Calculated properties

[DFT-HSE06] MgB2SeS3 in Cm, +0.75% biaxial strain in the (100) plane: V/N = 18.5 Å3/atom
[DFT-PBEsol] CuTlO2 in R-3m (remark: without LO-TO splitting): highest phonon wavenumber at q = 0 (without LO–TO splitting) = 615 cm^-1
[DFT-r2SCAN] Zn3STe2 in P3m1: m_h* (harmonic average over directions) = 0.255 m_0
[DFT-HSE06] ordered Cd0.4Hg0.6Te in R3m: computed lowest direct bandgap = 0.399 eV
[DFT-HSE06] CaCrMnP2 in I-4m2, biaxially strained by +3% in the (100) plane: magnetic moment per atom = 1.29 μB per atom
[DFT-r2SCAN] Li2RbPSeS3 in Cm: formation energy from the elements = -1.09 eV/atom
[r2SCAN+D3(BJ)] CuAu-ordered Al0.5Ga0.5N (remark: doubtful: it includes the strain energy of another functional's geometry): enthalpy of mixing ΔH_mix from the F-43m end members AlN and GaN = 0.124 meV atom⁻¹
[DFT-PBEsol] orthorhombic silver aluminate, +3.6% [001]/[010] shear strain (remark: without LO-TO splitting): highest phonon wavenumber at q = 0 (without LO–TO splitting) = 847 cm^-1 [experiment: unstrained AgAlO2 (3-layer polytype, R-3m): highest zone-centre phonon = 711 cm⁻¹ (powder, Raman)]
[r2SCAN+rVV10] CoI3 in R-3, at 6 gigapascals: V/N = 26.1 Å3/atom
[DFT-PBEsol] SrMgAgAl2 in Imm2 (remark: without LO-TO splitting): highest phonon wavenumber at q = 0 (without LO–TO splitting) = 287 cm^-1
[DFT-PBEsol] ScSbO4 in Cmmm, uniaxial strain ∥ [010]: -1.6%: strain energy per atom = 3.081 meV atom⁻¹, uniaxial stress σ (positive in tension) = -4.908 GPa
[DFT-PBEsol] CeAg2In in Fm-3m: V/N = 21.4 Å3/atom [experiment: volume = 22.45 Å³/atom (diffraction)]